Calculated properties

DFT-LDA predicts that an atomically thin sheet of AsGaSe2Te (+4.5% biaxial strain in its plane) has an energy relative to the unstrained cell of 31.71 meV/atom and a mean in-plane stress, positive in tension of 4.163 N/m.
Measurements on NaInTe2 (I4/mcm) find a volume of 31.53 Å³/atom (diffraction). r2SCAN meta-GGA gives NaInTe2 [I4/mcm] a volume of 31.8 Å³/atom.